Calculated properties

YPt3P (P4mm) by MS-PBEl => electronic density of states near the Fermi level (within about 0.2 eV) 0.424 states/eV per atom
W2MoRu (Fm-3m), on the lattice of Nb2MoRu by DFT-PBEsol (remark: without LO-TO splitting) => top zone-centre optical mode 203 cm⁻¹
MoPt2 (Immm) by MEAM (force field) => average volume per atom 14.9 Å^3/atom; vs observed: volume 14.77 Å³/atom (diffraction)
InGa2P3 (C2/m) by DFT-PBEsol => computed energy band gap 0.50 eV
Al2CS (P-4m2) by TASK => average electron effective mass 0.27 m_e
Mg2SO (Cmmm) by DFT (r2SCAN) => crystallographic density D_x 2.315 g/cc, average nearest-neighbor distance ⟨d_NN⟩ 2.093 Å, unit cell dimension a 8.185 Å, unit-cell edge length b 9.437 Å, lattice parameter c 3.591 Å, mean interatomic distance between sulfur and its 4 nearest neighbouring atoms 2.421 Å
ScAlSb2S6 (R3m) by PET-OMAD-S+D3(BJ) (machine-learned potential) => heat of formation -0.96 eV per atom
Sc3Hf (Immm) by hybrid DFT (HSE06) => electronic density of states near the Fermi level (within about 0.4 eV) 1.248 states/eV per atom
Sc3Pd2Zn (P4/mmm) by DFT (r2SCAN) => average volume per atom 18.1 Å^3/atom
YHf2N3 (P-3m1) by DFT (r2SCAN) (remark: doubtful: two programs disagree under PBEsol) => heat of formation -1.95 eV per atom
W2GaP (P4mm) by DFT (LDA) => heat of formation -0.16 eV per atom
Ru2Co2PtNi (P4/mmm) by DFT (LDA) (remark: doubtful: it includes the strain energy of another functional's geometry) => heat of formation 0.28 eV per atom
In2Ga3BP6 (Pmm2) by PET-MAD-S 1.6 (machine-learned potential) => G_VRH 48.64 GPa, polycrystalline Young's modulus (Hill) 122.1 GPa, Poisson's ratio (Voigt–Reuss–Hill average) 0.255, Vickers hardness (empirical model) 7.344 GPa, polycrystalline longitudinal sound velocity 5.841 km/s, transverse sound velocity v_t of the polycrystalline aggregate 3.350 km/s
Mg3Sc3Rh2 (P-62m) by r²SCAN+rVV10 => average volume per atom 19.7 Å^3/atom
HgZnS2 (Pmc21) by DFT-PBEsol (remark: doubtful) => average electronic part of the relative permittivity 8.069, orientation-averaged phonon thermal conductivity at 300 K 2.777 W/m-K, mean κ_lat of the monoisotopic crystal at T = 300 K 2.820 W/m-K, directionally averaged long-wavelength refractive index 2.841
Ta2SiP3 (P-4m2) by TM (remark: doubtful: it includes the strain energy of another functional's geometry) => heat of formation -0.69 eV per atom
Ag2CdGeS2Te2 (Fmm2) by DFT (r2SCAN) => lowest optical phonon frequency at Γ (imaginary shown as negative) 21.05 cm⁻¹
La6Sb3Se2S (C2/m) by mBEEF => average volume per atom 31.1 Å^3/atom
CaAgMgSi2 (I-4m2), on the lattice of CaAgZnSi2 by MACE-MPA-0 (machine-learned potential) (remark: without LO-TO splitting) => top zone-centre optical mode 498 cm⁻¹
Ta10CoIr (C2/m) by r²SCAN+rVV10 => average volume per atom 16.8 Å^3/atom
MnFeO2 (P4/mmm) by hybrid DFT (HSE06) (remark: doubtful: it includes the strain energy of another functional's geometry) => heat of formation -1.29 eV per atom
ordered Mg0.5Cd0.5At2 (I41/a) by HSE06+D3 => average volume per atom 45.0 Å^3/atom
Si (P21/m) by DFT-PBEsol => average volume per atom 20.6 Å^3/atom; vs observed: Si (Fd-3m): volume 20.02 Å³/atom (298 K, diffraction)
beta1-Cu3Al, +1.5% uniaxial strain along [111], other dimensions held by BLYP => computed energy band gap 0.00 eV